Simulation summary

formula  symmetry  case  theory  remark  result  experiment
Ca2Mn2N  P4/mmm  -  AM05  doubtful: it includes the strain energy of another functional's geometry  formation energy from the elements -0.08 eV/atom  -
La₂YLuO₆  P3m1  (0001) biaxial strain, ε = -3%  DFT (PBEsol)  -  εzz (z normal to the (0001) plane) 3.900 %  -
Ni3S2  R32  -3% biaxial strain in the (0001) plane  LDA (VWN)  -  DOS within ~0.2 eV of EF 0.409 states/eV per atom  -
B₂NAs  C2/m  with the lattice vectors of B₂NP  r2SCAN+rVV10  doubtful: the cells may differ in a second way, such as a distortion that only some of them made, so their differences needn't come from the stated change  mean distance to the closest neighbouring atom 1.606 Å; ⟨d⟩ from the As site to its 3 NNs 2.069 Å  -
Ba2FeI6  Fm-3m  -  DFT (PBE)  doubtful: it includes the strain energy of another functional's geometry  formation energy from the elements -1.19 eV/atom  -
Cd₆HgTe₇  R3m  uniaxial strain ∥ [0001]: -1.5%  RPBE  -  atomic volume 37.9 Å³ per atom  -
barium aluminum niobate  P4/mmm  -  PET-OMat-S (machine-learned potential)  -  lowest zone-center optical phonon frequency (negative if imaginary) 106.5 1/cm  -
TaCr3Si4  R3  +2% uniaxial strain along [0001]  DFT (PBE)  -  DOS within ~0.2 eV of EF 0.890 states/eV per atom  -
Co₂Cu₃  R3̄m  -  EAM (force field)  -  C44 48.33 GPa; Poisson's ratio νH in the Hill approximation 0.312; vL (polycrystal) 4.888 km s⁻¹; transverse elastic wave velocity in the polycrystal 2.555 km s⁻¹; Debye temperature from elastic constants 376.6 K  -
Fe2AsSb  Amm2  +3% biaxial strain in the (001) plane  DFT (r2SCAN)  -  DOS within ~0.4 eV of EF 0.713 states/eV per atom; spin polarisation of the electronic states near the Fermi level -38.42 %; maximum local spin moment 2.304 μB  -
Ta₂NbRu₃  P4/mmm  (001) biaxial strain, ε = -1%  PET-OMAD-S (machine-learned potential)  -  atomic volume 15.5 Å³ per atom  -
Zn₂La  Fd3̄m  -  DFT (PBE)  -  mass per unit volume 6.988 g/cm³; mean distance to the closest neighbouring atom 2.992 Å; a-axis length 8.003 Å; ⟨d⟩ from the Zn site to its 6 NNs 2.830 Å  -
Bi₂OTe₂  P4/nmm  -  HSE06@PBE  -  calculated smallest direct gap 1.032 eV  -
KSn₂SbF₂  P6̄m2  P = 2 GPa  DFT (PBEsol)  -  a-axis length 3.829 Å; cell length c 10.52 Å; mass per unit volume 5.426 g/cm³; mean distance to the closest neighbouring atom 2.784 Å; ⟨d⟩ from the Sb site to its 6 NNs 2.960 Å  -
CrFeB8  P2/m  -  DFT (PBEsol)  -  shortest Cr–neighbor distance in the first coordination shell 2.019 Å; distance from chromium to the furthest atom in its first coordination sphere 2.233 Å  -
CsRbCd₂F₆  Fm3̄m  uniaxial strain ∥ [111]: -2%  PW91  doubtful  directional harmonic mean hole mass ⟨1/mh*⟩⁻¹ 1.008 m_0  -
Sr2ZnWO6  Fm-3m  -  DFT (PBEsol)  -  formation energy from the elements -2.54 eV/atom  -
CrWN₂  P6̄m2  -  PET-OMat-S (machine-learned potential)  -  formation energy from the elements -0.41 eV/atom  -
fcc platinum  -  -  GFN1-xTB (tight binding)  -  C11 198.0 GPa; C12 188.9 GPa; C44 -15.22 GPa  C11 = 348.7 GPa (single crystal, 300 K, inelastic X-ray scattering), C12 = 250.7 GPa (fcc, 298 K), C44 = 76.5 GPa (single crystal, 300 K)
GaAl2AsSb2  P3m1  -1.5% biaxial strain in the (0001) plane  DFT (PBE)  -  a-axis length 4.224 Å; cell length c 10.57 Å; mass per unit volume 4.495 g/cm³; mean distance to the closest neighbouring atom 2.570 Å; shortest As–neighbor distance in the first coordination shell 2.492 Å; distance from arsenic to the furthest atom in its first coordination sphere 2.552 Å  -
NbWTa2Ge8  Pmmm  -  MS2  -  calculated Eg 0.00 eV  -
IrNiSi₂  Pmc2₁  -  DFT (PBE)  -  calculated Eg 0.00 eV  -
Cd₅S₃Se₂  R3m  uniaxial strain ∥ [0001]: +0.75%  PET-MAD-S 1.6 (machine-learned potential)  -  elastic strain energy 0.296 meV per atom; σ (uniaxial, tension positive) 0.467 GPa  -
dhcp Pd  P63/mmc  -  MACE-MPA-0 (machine-learned potential)  -  atomic volume 15.6 Å³ per atom  Pd (Fm-3m): volume = 14.75 Å³/atom (diffraction)